PBEsol run on cubic perovskite strontium titanate (remark: doubtful) finished: lowest Γ-point phonon frequency excluding acoustic modes (imaginary reported as negative) = -69.76 1/cm
r2SCAN run on Al4NPAs2 (space group R3m), under an applied pressure of 3 GPa finished: atomic volume = 18 A^3/atom
PBEsol run on lacunar spinel Mo4AlS8 (space group F-43m), (001) in-plane biaxial strain of +1.5%, no out-of-plane cell relaxation (remark: doubtful: the average over energy may be far from the value at the Fermi level itself, and can even change the other way) finished: electronic density of states near the Fermi level (within about 0.4 eV) = 0.369 states/eV per atom, spin polarization near the Fermi level = -15.90 %
WC run on ordered Mg0.25Cd0.5Zn0.25Se (space group I-4), biaxial ε∥ = +2.4%, (001) plane finished: electron effective mass = 0.10 m0
PBE+D4 run on ordered Zn0.5Hg0.5Br2, 2D form, under an in-plane biaxial strain of +3.6% (remark: doubtful) finished: electron effective mass = 0.40 m0
LDA run on Hf3Ni2Si3 (space group Cmcm), biaxial ε∥ = +1%, (001) plane finished: atomic volume = 15 A^3/atom [lab value: unstrained Hf3Ni2Si3 (Cmcm): volume 15.35 Å³/atom (diffraction)]
MS2 run on Na5Cd2As3 (space group I4/mmm) finished: theoretical lowest direct bandgap = 0.390 eV
PBEsol run on BaHfNi4Al6 (space group P6/mmm), -3% uniaxial strain along [1-100], other dimensions held finished: electronic density of states near the Fermi level (within about 0.4 eV) = 0.551 states/eV per atom, energy difference ΔE with respect to the unstrained lattice = 7.705 meV/atom, tension-positive uniaxial stress = -5.600 GPa
rev-vdW-DF2 run on ZrGeCl6 (space group P-31m) finished: hole conductivity effective mass (directional harmonic mean) = 0.887 m0
rev-vdW-DF2 run on ordered ReS0.5Se0.25Te1.25 (space group Pm) finished: mean bond length between the Re site and its 6 nearest neighbours = 2.641 angstrom
Buckingham (force field) run on titanium dioxide-II, biaxial ε∥ = +3%, (010) plane finished: atomic volume = 10 A^3/atom [lab value: unstrained TiO2 (P42/mnm): volume 10.38 Å³/atom (diffraction)]
PW91 run on wurtzite copper(I) chloride, uniaxially strained by -1% along [1-100] finished: energy difference ΔE with respect to the unstrained lattice = 0.200 meV/atom, tension-positive uniaxial stress = -0.286 GPa
PET-MAD-S 1.6 (machine-learned potential) run on NaTlF4 (space group R-3m) (remark: without LO-TO splitting) finished: top zone-centre optical mode = 463 1/cm
PBE run on OsPAs (space group Pmn2_1) finished: first-shell Os bond distance (max.) = 2.531 angstrom
PBEsol run on La2RuGaO6 (space group P4/mmm), under an applied pressure of 3 GPa finished: electronic density of states near the Fermi level (within about 0.2 eV) = 0.344 states/eV per atom, spin polarization near the Fermi level = -10.43 %, max. atomic spin moment ms = 0.265 μ_B
LDA run on CrCoF2Cl2 (space group Cmmm) finished: net magnetization = 0.1 μ_B/atom